Simulation summary

PBEsol gives an Ag-for-Mg substitution (Ag_Mg) in MgZn2O3 (magnesium zinc oxide) (P31m, No. 157) (1 in 6) a calculated widest gap near the Fermi level of 0.978 eV and a calculated gap between filled and empty levels of 0.000 eV. Measurements on MgZn2O3 (alloy, P63mc) find a band gap of 3.99 eV (film, optical transmission).